formula  space group  case  functional  remark  result  lab value
Ba5In4S7Te4  Imm2  In-site Ga (Ga_In) (next to 2 S), 1 in 8  GGA-PBEsol  -  calculated widest gap in the density of states around EF 1.183 eV; calculated energy separation between the highest filled and lowest empty states 1.183 eV  undoped Ba5In4S7Te4 (Imm2): band gap = 2.13 eV (optical absorption edge)
SnGa2O4  Ama2  -  r²SCAN  -  calculated widest gap in the density of states around EF 3.491 eV; calculated energy separation between the highest filled and lowest empty states 3.491 eV  -
ZnTe  F-43m  -  DD-r²SCANH  -  calculated widest gap in the density of states around EF 2.420 eV; calculated energy separation between the highest filled and lowest empty states 2.420 eV  band gap = 2.25 eV (sphalerite, at Γ)
MgZnTe2  Pnma  neutral Zn vacancy, 32-atom cell  sX-LDA  doubtful: the moment doesn't fit the electron count, so bands are partly filled on this k-mesh  calculated widest gap in the density of states around EF 1.977 eV; calculated energy separation between the highest filled and lowest empty states 0.000 eV; total magnetization of the cell 1 μ_B; highest spin magnetic moment among all atomic sites 0.549 μ_B  -
ZrSiC2  P3m1  -  HSE  -  calculated widest gap in the density of states around EF 1.519 eV; calculated energy separation between the highest filled and lowest empty states 1.519 eV  -
LiSrP  P4/nmm  neutral Sr vacancy, 24-atom cell  r²SCAN  doubtful: the moment doesn't fit the electron count, so bands are partly filled on this k-mesh  calculated widest gap in the density of states around EF 1.569 eV; calculated energy separation between the highest filled and lowest empty states 0.000 eV  -
Pt3SeS5  -  Cu substituting for Pt (next to 6 S) in a sheet, 1 in 9  HISS  -  calculated widest gap in the density of states around EF 1.085 eV; calculated energy separation between the highest filled and lowest empty states 1.000 eV; total magnetization of the cell 1 μ_B; highest spin magnetic moment among all atomic sites 0.243 μ_B  -
Ba3V2O8  R-3m  vanadium-site Rh (Rh_V), 1 in 4  HSE  -  calculated widest gap in the density of states around EF 2.579 eV; calculated energy separation between the highest filled and lowest empty states 2.579 eV  undoped Ba3V2O8 (rhombohedral, R-3m): optical gap = 4.0 eV (fundamental absorption boundary, optical absorption)
Cd2GeSiP4  I-4  Hg substituting for Cd (site 2 of 2), 1 in 10  HSE  -  calculated widest gap in the density of states around EF 2.058 eV; calculated energy separation between the highest filled and lowest empty states 2.058 eV  -
NaBa2Ni3O6  Fmmm  neutral Ba vacancy (V_Ba) (8-fold site), 24-atom cell  GGA-PBEsol  -  calculated widest gap in the density of states around EF 1.030 eV; calculated energy separation between the highest filled and lowest empty states 0.054 eV  -
Cd2Hg3S3Se2  Imm2  -  HISS  -  calculated widest gap in the density of states around EF 1.138 eV; calculated energy separation between the highest filled and lowest empty states 1.138 eV  -
O1-NiO2  P-3m1  Ni-site Pd (Pd_Ni), 1 in 18  HSE06+D3(BJ)  -  calculated widest gap in the density of states around EF 2.408 eV; calculated energy separation between the highest filled and lowest empty states 2.408 eV  -
HfSnS4  C2/m  neutral Hf vacancy (V_Hf), 36-atom cell  HSE06+D3(BJ)  -  calculated widest gap in the density of states around EF 1.127 eV; calculated energy separation between the highest filled and lowest empty states 1.127 eV  -
CdGa4O7  C2/c  neutral Ga vacancy (V_Ga) (site 2 of 2), 24-atom cell  GW (G0W0@HSE06)  -  calculated widest gap in the density of states around EF 3.677 eV; calculated energy separation between the highest filled and lowest empty states 3.677 eV  -
Sr2V2O7  C2/m  Nb substituting for V, 1 in 6  HSE12s  -  calculated widest gap in the density of states around EF 5.355 eV; calculated energy separation between the highest filled and lowest empty states 5.355 eV  undoped Sr2V2O7 (P-1): band gap = 2.97 eV (powder, UV-visible absorption edge)
ordered Mg0.125Cd0.125Zn0.75S  P-42m  neutral Zn vacancy (V_Zn) (site 3 of 3), 32-atom cell  HSE  -  calculated widest gap in the density of states around EF 3.135 eV; calculated energy separation between the highest filled and lowest empty states 0.000 eV  -
MgGeO3 ilmenite  -  Ge-site Ru (Ru_Ge), 25% Ru  GGA-PBEsol  doubtful  calculated widest gap in the density of states around EF 1.426 eV  undoped MgGeO3 (Pbca): optical gap = 5.68 eV (polycrystal, 295 K, diffuse reflectance)
RbTaP2O8  C2/m  -  DD-r²SCANH  -  calculated widest gap in the density of states around EF 7.170 eV; calculated energy separation between the highest filled and lowest empty states 7.170 eV  -
KLaSiSe4  P21  neutral Se-on-Si antisite, 28-atom cell  TPSSh  -  calculated widest gap in the density of states around EF 1.791 eV; calculated energy separation between the highest filled and lowest empty states 1.791 eV  -
Rb5CuSb2  R-3m  -  LC-ωPBE  -  calculated widest gap in the density of states around EF 5.696 eV; calculated energy separation between the highest filled and lowest empty states 5.696 eV  -
Mg2CdZnTe4  R3m  neutral Te-on-Cd antisite, 32-atom cell  HSE  -  calculated widest gap in the density of states around EF 1.169 eV; calculated energy separation between the highest filled and lowest empty states 1.169 eV  -
In2AlAs3  P21  Al-site Fe (Fe_Al), 1 in 4  GW (G0W0@r²SCAN)  -  calculated widest gap in the density of states around EF 0.995 eV; calculated energy separation between the highest filled and lowest empty states 0.995 eV  -
ilmenite NiTiO3  R-3  Ti-site Mo (Mo_Ti), 1 in 8  HSE  not the ground state; doubtful  calculated widest gap in the density of states around EF 1.671 eV; calculated energy separation between the highest filled and lowest empty states 1.671 eV; total magnetization of the cell 14 μ_B; highest spin magnetic moment among all atomic sites 1.713 μ_B  -
Ba2OsInO6  Fm-3m  -  GGA-PBEsol  not the ground state  calculated widest gap in the density of states around EF 0.225 eV; calculated energy separation between the highest filled and lowest empty states 0.225 eV  -